{"formula": "Ga1 Ni12 Si6", "sg": "R-3m", "xc": "DFT-PBE", "mass per unit volume [g/cm^3]": 6.55, "ΔE vs. competing phases [meV atom⁻¹]": 191, "atomisation energy per atom [eV/atom]": 4.92, "electronic density of states at the Fermi level N(EF) [per eV per atom]": 0.33}
{"formula": "CHCl₃", "sg": "Pnma", "xc": "r2SCAN+D4", "mass per unit volume [g/cm^3]": 1.97, "ΔE vs. competing phases [meV atom⁻¹]": 59}
{"formula": "Mg2Ti2NbN5", "sg": "I41/a", "case": "no spin", "xc": "DFT-r2SCAN", "mass per unit volume [g/cm^3]": 5.14, "atomisation energy per atom [eV/atom]": 5.83, "electronic density of states at the Fermi level N(EF) [per eV per atom]": 0.30}
{"formula": "F12 Mg1 Na1 Sc3", "sg": "P3", "xc": "DFT-r2SCAN", "net magnetization [μB per atom]": 0.0}
{"formula": "Mn3 O10 Sr6", "sg": "Immm", "xc": "r2SCAN+U", "E_form [eV/atom]": -2.7}
{"formula": "Au2 Li1 Na1 S4", "sg": "C2/m", "xc": "DD-r2SCANH with spin-orbit coupling", "DD-r²SCANH direct–fundamental gap difference Eg,dir − Eg [eV]": 0.85}
{"formula": "Ce3 Ga5", "sg": "Cmcm", "xc": "DFT-PBE", "largest atomic magnetic moment [μ_B]": 0.45, "magnetic polarization J [T]": 0.00, "magnitude of the spin polarisation of the Fermi-level density of states [%]": 0.0, "energy gain of the FM state over the most stable alternative spin configuration [meV per magnetic atom]": -1}
{"formula": "high-temperature hexagonal BaAl₂O₄", "xc": "DFT-r2SCAN", "mass per unit volume [g/cm^3]": 4.06, "ΔE vs. competing phases [meV atom⁻¹]": -20, "atomisation energy per atom [eV/atom]": 6.26, "expt.": "BaAl2O4 (P63): density 3.99 g/cm³"}
{"formula": "F6 Nb1 O2 Ta1", "sg": "C2", "xc": "r2SCAN+rVV10", "mass per unit volume [g/cm^3]": 5.23, "atomisation energy per atom [eV/atom]": 5.94}
{"formula": "B2 F7 Na1", "sg": "C2", "xc": "DFT-r2SCAN", "shear modulus μ [GPa]": 5.5, "Young's modulus of elasticity [GPa]": 14}
{"formula": "K2 Se3 Ti1", "sg": "Cmcm", "xc": "HSEsol", "average volume per atom [A^3/atom]": 29}
{"formula": "Mg(IO3)2", "sg": "P21", "xc": "r2SCAN+rVV10", "E_form [eV/atom]": -1.0}
{"formula": "grattarolaite (Fe3O3(PO4))", "sg": "R3m", "xc": "r2SCAN+U+rVV10", "net magnetization [μB per atom]": 0.0}
{"formula": "B1 Ca2 N5", "sg": "P2/m", "xc": "DFT-r2SCAN", "average volume per atom [A^3/atom]": 15}
{"formula": "perovskite SrPdH₃", "xc": "DFT-PBE", "average volume per atom [A^3/atom]": 11}
{"formula": "Ir2 Pu1", "sg": "Fd-3m", "xc": "DFT-r2SCAN", "E_form [eV/atom]": -0.7, "expt.": "formation enthalpy -195 kJ/mol (298 K, Knudsen effusion mass spectrometry)"}
{"formula": "Au3 La1 O6", "sg": "P-3m1", "xc": "DFT-r2SCAN", "mass per unit volume [g/cm^3]": 8.98, "ΔE vs. competing phases [meV atom⁻¹]": -11, "atomisation energy per atom [eV/atom]": 4.25}
{"formula": "MgP4", "sg": "P21/c", "xc": "DFT-HSE06", "theoretical band gap [eV]": 1.2}
{"formula": "Cu1 Lu1 O2", "sg": "R-3m", "xc": "an estimate of Ce³⁺'s light (PBEsol ΔSCF and a learned potential's force constants)", "predicted Stokes shift ΔS of the Ce³⁺ activator [eV]": 0.28, "estimated PL linewidth of each Ce(III) doublet component at room temperature [meV]": 226}
{"formula": "Cl1 Cu6 Gd1 O8", "sg": "Fm-3m", "xc": "DFT-r2SCAN", "mass per unit volume [g/cm^3]": 5.96, "ΔE vs. competing phases [meV atom⁻¹]": -11, "atomisation energy per atom [eV/atom]": 4.46, "electronic density of states at the Fermi level N(EF) [per eV per atom]": 0.20}
{"formula": "Be3 F2 Ge3 Sr4", "sg": "R3m", "xc": "DFT-r2SCAN", "average volume per atom [A^3/atom]": 21}
{"formula": "Ir3 Lu1", "sg": "Pm-3m", "xc": "DFT-r2SCAN", "bulk modulus [GPa]": 246}
{"formula": "KRuO3", "sg": "R-3", "case": "transition: Néel", "xc": "r2SCAN fit to orders, Monte Carlo", "Néel temperature TN from a fit to the energies of magnetic orderings [K]": 363}
{"formula": "Fe1 O1", "sg": "P-62m", "xc": "r2SCAN+U", "net magnetization [μB per atom]": 0.0}